Computed values

MACE-MPA-0 (machine-learned potential) run on monoclinic MgCu2ZnO4 in Pm, No. 6 finished: V/N = 12.0 Å³ per atom
MACE-MPA-0 (machine-learned potential) run on Na2WSe4 in P-62m finished: V/N = 23.8 Å³ per atom
PET-OMat-S (machine-learned potential) run on rhombohedral ordered Zr0.25Ti0.75N in R-3m, No. 166, +3% equibiaxial strain in (0001) finished: V/N = 10.6 Å³ per atom
SCAN run on L12 Fe3Ge finished: V/N = 12.1 Å³ per atom; vs lab value: Fe3Ge (P63/mmc): volume = 12.21 Å³/atom (diffraction)